First-principles data

| formula | symmetry | measured | method | remark | result |
|---|---|---|---|---|---|
| kagome-staircase V$_{2}$Ni$_{3}$O$_{8}$ | - | a = 5.933, b = 11.385, c = 8.239 Å (diffraction, on the paper's own axes) | B3LYP | - | cell parameter a 5.993 angstrom; length of lattice vector b 11.491 angstrom; lattice parameter c 8.301 angstrom |
| C16 NiZr$_{2}$ | - | volume = 18.47 Å³/atom (diffraction) | r2SCAN | - | volume per atom 18.3 A^3/atom |
| chalcopyrite ZnSiP$_{2}$ | I$\bar{4}$2d | a = 5.4, c = 10.44 Å | PBE0 | - | cell parameter a 5.399 angstrom; lattice parameter c 10.456 angstrom |
| MnSiO$_{3}$ clinopyroxene | - | - | LDA | - | spin moment per Mn atom 3.91 Bohr magnetons |
| Mg2Si | Fm-3m | static permittivity = 20 (300 K, quoted from Madelung's handbook) | HSE06 | - | static dielectric constant 20.4 |
| δ3-MoN | - | MoN (phase not stated): formation enthalpy = -70 kJ/mol | vdW-DF-cx | - | E$_{f}$ -0.63 eV atom⁻¹ |
| alpha-VAg$_{3}$O$_{4}$ | - | a = 10.176, b = 4.978, c = 10.214 Å (single crystal, 100 K, single-crystal X-ray diffraction, on the paper's own axes) | PBE | - | cell parameter a 10.482 angstrom; length of lattice vector b 5.132 angstrom; lattice parameter c 10.195 angstrom; β 116.38 ° |
| CeCoIn5 | P4/mmm | - | vdW-DF-cx | - | E$_{f}$ -0.27 eV atom⁻¹ |
| body-centered cubic Ta | - | bulk modulus = 194 GPa (bcc, ultrasonic measurement) | r2SCAN+rVV10 | - | bulk elastic modulus 208 GPa |
| M-type hexaferrite Fe$_{12}$BaO$_{19}$ | - | ordered moment = 4.27 μB (single crystal, for Fe, 4 K, single-crystal neutron diffraction) | r2SCAN+D4 | - | spin moment per Fe atom 3.82 Bohr magnetons; spin moment per O atom 0.42 Bohr magnetons |
| K2SiO3 | P21/c | volume = 16.80 Å³/atom (diffraction) | PET-OMat (a learned potential that was trained on PBE), at its own relaxed structure and not DFT's | - | volume per atom 17.8 A^3/atom |
| RbYTe$_{2}$O$_{6}$ | Pnma | a = 13.728, b = 6.041, c = 8.632 Å (298 K, diffraction, on the paper's own axes) | B3LYP | - | cell parameter a 14.226 angstrom; length of lattice vector b 6.075 angstrom; lattice parameter c 9.188 angstrom |
| NaInTe$_{2}$O$_{6}$ | Pbca | - | rVV10 | - | calculated VBM–CBM gap 2.86 eV |
| B1 CaO | - | formation enthalpy = -635 kJ/mol (298 K, Kubaschewski thermochemical tables) | revPBE | - | E$_{f}$ -2.78 eV atom⁻¹ |
| BaGa2Si2O8 | C2/c | - | PBEsol | - | E$_{f}$ -2.60 eV atom⁻¹ |
| V$_{4}$GaS$_{8}$ | F$\bar{4}$3m | saturation moment per atom = 0.062 μB | PBE0 | - | net magnetization 0.54 μ_B/atom |
| rock-salt YSb | Fm$\bar{3}$m | volume = 29.28 Å³/atom (diffraction) | MS2 | - | volume per atom 29.4 A^3/atom |
| zircon-type TmPO$_{4}$ | - | highest zone-centre phonon = 1065 cm⁻¹ (single crystal, 295 K, polarised Raman scattering) | PBE | without LO-TO splitting | top zone-centre optical mode 1020 cm^-1 |
| Ga$_{3}$CuK$_{2}$Se$_{6}$ | C2/c | - | r2SCAN | - | cell parameter a 11.050 angstrom; length of lattice vector b 11.085 angstrom; lattice parameter c 20.835 angstrom; β 97.72 ° |
| 9R-RuBaO$_{3}$ | R$\bar{3}$m | - | HSE06+D3 | - | spin moment per Ru atom 1.18 Bohr magnetons |
| MnNa$_{2}$Ge$_{2}$Se$_{6}$ | I4/mcm | - | optB88-vdW | in its own antiferromagnetic order | net magnetization 0.00 μ_B/atom |
| chalcocyanite (CuSO$_{4}$) | - | - | RPBE | it relaxed far from the starting structure; in its own antiferromagnetic order | net magnetization 0.00 μ_B/atom |
| columbite Nb$_{2}$CaO$_{6}$ | - | a = 14.94, b = 5.73, c = 5.22 Å (single crystal, single-crystal X-ray photographs, on the paper's own axes) | LDA | - | cell parameter a 14.827 angstrom; length of lattice vector b 5.639 angstrom; lattice parameter c 5.148 angstrom |
| Ta$_{2}$NiBa$_{3}$O$_{9}$ | P$\bar{3}$m1 | - | revPBE+D3 | - | E$_{f}$ -2.70 eV atom⁻¹ |